scandium orthovanadate (ScVO4) (space group C2/m) / HSE06 hybrid DFT / calculated direct band gap 3.85 eV [experiment: ScVO4 (I41/amd): optical gap = 3.49 eV (77 K, lowest band of the luminescence excitation spectrum)]
Zn15SnTe16 (zinc tin telluride) (space group I-43m) / r2SCAN+rVV10 / volume 29 Å^3/atom
Ba3Ga3Ge2TaO14 (space group P321) / HSE06 hybrid DFT / calculated direct band gap 5.36 eV
ReB3O8 (space group Amm2) / r2SCAN meta-GGA / volume 12 Å^3/atom
Ba2FeTiO6 (barium iron titanium oxide) (space group I4/mmm), (1 1 1) face / r2SCAN meta-GGA / E_surf 0.9 J m⁻²
MgSc2O4 (magnesium scandium oxide) (space group Fd-3m), (2 1 0) face / DFT (PBEsol) / E_surf 1.5 J m⁻²
Mn4AlSb4 (space group I4/m) / r2SCAN meta-GGA / largest local moment 3.88 μB / saturation magnetic polarisation Js 0.90 T / magnitude of the spin polarization at the Fermi level 37 % / magnetic energy difference ΔE = E_other − EFM (lowest-energy other order) 19 meV per magnetic atom
lithium yttrium iodide (Li3YI6) (space group C2) / r2SCAN meta-GGA / net spin moment 0.0 μ_B/atom
CaFe2O4-type BaLa2O4 / r2SCAN+rVV10 / K0 84 GPa
ordered Hf0.5Zr0.5O2 (space group Cmmm), (1 0 0) face / r2SCAN meta-GGA / ionisation energy 7.4 eV
Zn3H2O2 (space group P-4m2), (001) surface / r2SCAN meta-GGA / E_surf 0.1 J m⁻²
ordered Ba0.25Sr0.75Te0.5Se0.5 (space group P4/nmm) / HSE06 hybrid DFT / calculated direct band gap 2.20 eV / calculated band gap including spin-orbit coupling 1.90 eV
ordered CsLiSe0.5S0.5 (space group Pmma) / HSEsol / calculated direct band gap 3.27 eV / calculated band gap including spin-orbit coupling 3.19 eV / density ρ 4.07 g cm⁻³ / energy relative to competing phases 15 meV/atom
Mg3Pt3Ru4Ir2O24 (space group Immm) / r2SCAN meta-GGA / density ρ 7.95 g cm⁻³ / cohesive energy per atom 4.86 eV/atom
ZnBeO2 (zinc beryllium oxide) (space group Pna2_1) / G0W0 from r2SCAN / onset energy of fast electron-initiated impact ionization (G0W0) 13.5 eV / hole energy at the onset of rapid impact ionization from G₀W₀ 17.9 eV / G0W0 electron lifetime at 15 eV above the CBM 4.76 fs / calculated G0W0 band gap used for the impact ionization rates 5.67 eV
Y3MoO7 (yttrium molybdenum oxide) (space group C222_1) / r2SCAN+U / calculated bandgap 1.1 eV
Ca7GeTe8F48 (space group Imm2), (0 1 0) face / r2SCAN meta-GGA (remark: perhaps lowered by a distortion) / E_surf 0.2 J m⁻²
perovskite strontium chromite, neutral O monovacancy, O-rich limit / r2SCAN meta-GGA / defect formation energy 2.3 eV
Ca2HfZrO6 (space group P21/c) / HSE06, of the electrons alone, at long wavelengths / double refraction 0.014 / refractive index 1.982
ScSbS3 (space group P2_1/m) / DD-RSH-CAM with spin-orbit coupling / calculated DD-RSH-CAM Eg(min. direct) − Eg(fundamental) 0.42 eV
Ca12IrPb4 (space group Im-3m) / r2SCAN meta-GGA / volume 32 Å^3/atom
Nb5Ge3 (space group I4/mcm) / r2SCAN meta-GGA / heat of formation -0.6 eV/atom
ErRh3Si2 (erbium rhodium silicide) (space group Cccm) / r2SCAN meta-GGA / heat of formation -1.1 eV/atom
ScGaAl2O6 (scandium gallium aluminum oxide) (space group Pna2_1) / r2SCAN meta-GGA / net spin moment 0.0 μ_B/atom
NbV7S14 (niobium vanadium sulfide) (space group P-3), (12-32) face / r2SCAN meta-GGA / E_vac − EF 5.3 eV
SrCe6O12 (space group R-3) / r2SCAN meta-GGA / calculated bandgap 0.0 eV
Lu2BiScS6 (lutetium bismuth scandium sulfide) (space group C2/m) / r2SCAN+rVV10 / density ρ 5.50 g cm⁻³ / cohesive energy per atom 5.17 eV/atom
Al7Cr3Te14 (aluminum chromium telluride) (space group R-3) / r2SCAN+rVV10 / volume 30 Å^3/atom
Zr6Pd16Si7 (zirconium palladium silicide) (space group Fm-3m) / r2SCAN meta-GGA / calculated bandgap 0.0 eV
Ti3Mo2SiC4 (space group P6_3/mmc) / r2SCAN meta-GGA / net spin moment 0.0 μ_B/atom
NbIn7Sb8 (space group F-43m), (110) surface / r2SCAN meta-GGA (remark: on (110), C next to In, H to Nb and Sb) / r2SCAN energy of CH4 fragments coadsorbed on neighboring sites 1.19 eV
BiInF6 (space group Pmc21) / r2SCAN+rVV10 / density ρ 7.35 g cm⁻³ / energy relative to competing phases 25 meV/atom / cohesive energy per atom 4.05 eV/atom